compound; symmetry; case; measured; method; result
hexagonal Ca₃BAsO₃; P6₃/mmc; -; -; r2SCAN+D4; hole mass (harmonic mean over directions) 0.837 m_e
cubic AuRuHf₂; Fm3̄m; cell parameters taken from Hf₂RuCu; -; TM; "density of states within about 0.2 eV of the Fermi level 0.715 states/eV per atom; mean Fermi velocity 5.204 10⁵ m/s"
tetragonal Ga₂FeS₄; P4̄2m; cell parameters taken from FeGa₂Se₄; -; SCAN+rVV10; magnetic moment 0.57 μB per atom
Lu2AgP2O; C2/m; -; -; AM05; density of states within about 0.4 eV of the Fermi level 0.076 states/eV per atom
AuInPd; F-43m; -; -; rev-vdW-DF2; volume 20.9 Å³ per atom
cubic RbCsTe; F4̄3m; -; -; MS1; electron effective mass 0.35 electron masses
cubic ScLuY₆O₂; Fm3̄m; -; -; rMS-RPBEl; density of states within about 0.2 eV of the Fermi level 1.296 states/eV per atom
rhombohedral Zn₂RbBO₃Br₂; R32; -; -; SevenNet-l3i5 (machine-learned potential); formation energy -1.79 eV per atom
Ti2N; P-3m1; -; Ti2N (I41/amd): volume = 12.58 Å³/atom (diffraction); HSE03; volume 12.2 Å³ per atom
Sr2IrNiO6; Fm-3m; -; -; r2SCAN; formation energy -1.93 eV per atom
monoclinic Bi₅Ba; C2/m; -; -; r2SCAN; volume 35.3 Å³ per atom
tetragonal CdBeGe₂P₄; I4̄; -; -; MACE-MPA-0 (machine-learned potential); bulk modulus 67 GPa
trigonal KCs₂At₃; P3̄m1; -; -; PBEsol; formation energy -1.48 eV per atom
MgZrRuRh; F-43m; -; -; HSEsol; "elastic constant C44 76.65 GPa; Poisson's ratio (Hill average) 0.298; longitudinal speed of sound in a polycrystal 5.793 km/s; transverse speed of sound in a polycrystal 3.105 km/s; elastic Debye temperature 413.6 K"
orthorhombic Sr₂P; Pnnm; -; -; HSE06; calculated band gap 0.00 eV
rhombohedral Hg₂CdS₂Se; R3m; -; -; PET-OMAD-S (machine-learned potential); volume 26.2 Å³ per atom